| Compound | Space group | System | Theory | Result | experiment |
|---|---|---|---|---|---|
| NaAgF$_2$ | No. 166 | - | DD-r2SCANH with spin-orbit coupling | excess of the least direct gap over the band gap by DD-r2SCANH 0.39 eV | - |
| Na$_3$AlO$_2$ | No. 164 | - | r2SCAN | energy of formation -1.68 eV/atom | - |
| Th$_2$P$_2$Te | No. 62 | - | r2SCAN | volume 26.9 Å³/atom | - |
| V$_2$O$_5$ | No. 19 | - | r2SCAN+U | volume 14.6 Å³/atom | V2O5 (Pmmn): volume = 12.80 Å³/atom (292 K, diffraction) |
| WCrNi$_2$P$_4$ | No. 59 | - | r2SCAN | density 7.57 g/cm³; cohesive energy 4.74 eV/atom; states at Fermi level 0.343 per eV per atom | - |
| W$_3$Se$_{10}$ | No. 5 | - | r2SCAN+rVV10 | energy of formation -0.39 eV/atom | - |
| MgSnGeO$_4$ | No. 62 | - | PBEsol | volume 15.7 Å³/atom | - |
| (0001) Ni$_3$Si surface | No. 194 | no spin | r2SCAN | work function 5.07 eV | - |